GaInN2 (P-4m2, no. 115), +2% strain applied along the [110] axis by PBEsol => calculated minimum direct energy gap 0.229 eV; vs experiment: In0.5Ga0.5N (alloy, wurtzite, P63mc): band gap 1.75 eV (film, 295 K, optical absorption)